Computed values

Na3CuSeCl2 (space group R-3m, no. 166) / r2SCAN+rVV10 / volume per atom 21.0 A^3/atom
Cs2RbMnCl6 (space group P-1, no. 2) / r2SCAN+rVV10 / volume per atom 31.0 A^3/atom
LiBa4Sb3O12 (space group Im-3m) / r²SCAN / volume per atom 14.0 A^3/atom
LuIr2 (space group R-3m, no. 166) / GGA-PBE / volume per atom 17.6 A^3/atom [lab value: LuIr2 (Fd-3m): volume 17.18 Å³/atom (diffraction)]